Calculated properties

compound  space group  theory  remark  result  experiment
Sc-Au compound ScAu  Pm-3m  RPBE  -  length of lattice vector a 3.439 angstrom  a = 3.369 Å (experimental lattice constant quoted from earlier work)
MgIn2S4  Imma  revTPSS  -  length of lattice vector a 7.672 angstrom; b-axis length 7.596 angstrom; cell parameter along the c axis 10.736 angstrom  -
beta-SeCl4  -  vdW-DF3-opt2  -  length of lattice vector a 16.154 angstrom; b-axis length 9.931 angstrom; cell parameter along the c axis 14.491 angstrom; β angle 116.74 deg  -
CsSc(SeO3)2  Pnma  PBE0  -  length of lattice vector a 17.879 angstrom; b-axis length 5.621 angstrom; cell parameter along the c axis 7.130 angstrom  a = 17.48, b = 5.604, c = 6.992 Å (298 K, diffraction, on the paper's own axes)
monoclinic EuPO4  -  PBEsol  -  length of lattice vector a 6.340 angstrom; b-axis length 6.896 angstrom; cell parameter along the c axis 8.024 angstrom; β angle 126.05 deg  b = 6.864 Å (powder X-ray diffraction, on the paper's own axes)
nickel silicide (Ni2Si)  Pnma  revTPSS  -  length of lattice vector a 4.879 angstrom; b-axis length 3.701 angstrom; cell parameter along the c axis 6.997 angstrom  a = 5.001, b = 3.727, c = 7.054 Å (powder, Guinier X-ray diffraction, on the paper's own axes)
beta-PbO2  P42/mnm  vdW-DF-cx  -  length of lattice vector a 5.008 angstrom; cell parameter along the c axis 3.432 angstrom  a = 4.941, c = 3.374 Å (plattnerite)
beta-K3AlF6  -  PBE0  -  length of lattice vector a 13.404 angstrom; cell parameter along the c axis 8.640 angstrom  -
half-Heusler MnPtSn  F-43m  r2SCAN  -  length of lattice vector a 6.206 angstrom  a = 6.25 Å (cubic half-Heusler, 300 K, powder XRD)
indium bromide (InBr3)  C2/m  r²SCAN0  -  length of lattice vector a 6.784 angstrom; b-axis length 11.738 angstrom; cell parameter along the c axis 6.935 angstrom; β angle 107.82 deg  a = 6.646, b = 11.641, c = 6.633 Å (diffraction, on the paper's own axes)
jeppeite (K2Ti6O13)  -  r2SCAN  -  length of lattice vector a 15.674 angstrom; b-axis length 3.791 angstrom; cell parameter along the c axis 9.148 angstrom; β angle 99.82 deg  -
K2Hg3Sn2S8  Aea2  BEEF-vdW  -  length of lattice vector a 20.139 angstrom; b-axis length 10.216 angstrom; cell parameter along the c axis 8.821 angstrom  a = 19.563, b = 9.853, c = 8.467 Å (single crystal, single-crystal X-ray diffraction, on the paper's own axes)
LiNO3  R-3c  vdW-DF-cx  -  length of lattice vector a 4.715 angstrom; cell parameter along the c axis 15.046 angstrom  a = 4.692, c = 15.206 Å (calcite type (NaNO3 structure), hexagonal cell, 293 K)
vacancy-ordered double perovskite Cs2TeBr6  Fm-3m  B3LYP  -  length of lattice vector a 11.538 angstrom  a = 10.888 Å
CrC6O6  Pnma  r²SCAN+rVV10  -  length of lattice vector a 11.274 angstrom; b-axis length 10.760 angstrom; cell parameter along the c axis 6.097 angstrom  a = 11.474, b = 10.894, c = 6.189 Å (11 K, diffraction, on the paper's own axes)
Ge  -  optB86b-vdW  -  length of lattice vector a 5.713 angstrom  a = 5.66 Å (diamond)
spinel HgCr2S4  -  vdW-DF2  -  length of lattice vector a 10.621 angstrom  a = 10.235 Å (spinel)
LaOBr  P4/nmm  r2SCAN  -  length of lattice vector a 4.142 angstrom; cell parameter along the c axis 7.647 angstrom  a = 4.162, c = 7.381 Å (tetragonal layered, powder XRD)
K3CdB5O10  P21/c  revTPSS  it relaxed far from the starting structure  length of lattice vector a 7.651 angstrom; b-axis length 19.587 angstrom; cell parameter along the c axis 8.495 angstrom; β angle 118.40 deg  -
Hf3Si2  P4/mbm  OFR2  -  length of lattice vector a 6.979 angstrom; cell parameter along the c axis 3.632 angstrom  a = 6.982 Å (powder, Debye-Scherrer X-ray diffraction)
cubic ZrO2  Fm-3m  SCAN  -  length of lattice vector a 5.087 angstrom  a = 5.09 Å (cubic, high-temperature phase)
B2 CsI  -  r²SCAN0  -  length of lattice vector a 4.609 angstrom  a = 4.567 Å (293 K, X-ray powder diffraction)
CaC2  I4/mmm  SCAN  -  length of lattice vector a 3.852 angstrom; cell parameter along the c axis 6.378 angstrom  a = 3.878, c = 6.383 Å (tetragonal)
geversite (PtSb2)  -  PBE0  -  length of lattice vector a 6.461 angstrom  a = 6.44 Å
CaC2-type LuC2  I4/mmm  rVV10  -  length of lattice vector a 3.598 angstrom; cell parameter along the c axis 6.072 angstrom  a = 3.563, c = 5.964 Å (CaC2 type, 297 K, neutron diffraction)
NaBaP3O9  P212121  optB88-vdW  -  length of lattice vector a 5.741 angstrom; b-axis length 11.099 angstrom; cell parameter along the c axis 12.306 angstrom  a = 5.785, b = 11.055, c = 12.278 Å (diffraction, on the paper's own axes)
monoclinic MoO2  P21/c  BEEF-vdW  -  length of lattice vector a 5.595 angstrom; b-axis length 4.909 angstrom; cell parameter along the c axis 5.688 angstrom; β angle 119.99 deg  a = 4.86, c = 2.79 Å (distorted rutile, rutile-type subcell of distorted structure, on the paper's own axes)
cubic CsPbCl3  -  revPBE  -  length of lattice vector a 5.834 angstrom  a = 5.599 Å (cubic perovskite, above 47 C)
rubidium zirconium fluoride (Rb2ZrF6)  P-3m1  optB88-vdW  -  length of lattice vector a 6.120 angstrom; cell parameter along the c axis 4.766 angstrom  a = 6.16, c = 4.82 Å (X-ray diffraction)
ordoñezite (ZnSb2O6)  -  LAK  -  length of lattice vector a 4.717 angstrom; cell parameter along the c axis 9.377 angstrom  a = 4.66, c = 9.24 Å (tetragonal)
Ba3NiSb2O9  P63mc  BLYP  -  length of lattice vector a 5.948 angstrom; cell parameter along the c axis 14.709 angstrom  a = 5.837, c = 14.392 Å (hexagonal elpasolite, X-ray diffraction)
NbSbO4  Pna21  PBE0  -  length of lattice vector a 5.577 angstrom; b-axis length 4.971 angstrom; cell parameter along the c axis 11.869 angstrom  a = 5.557, b = 4.932, c = 11.795 Å (diffraction, on the paper's own axes)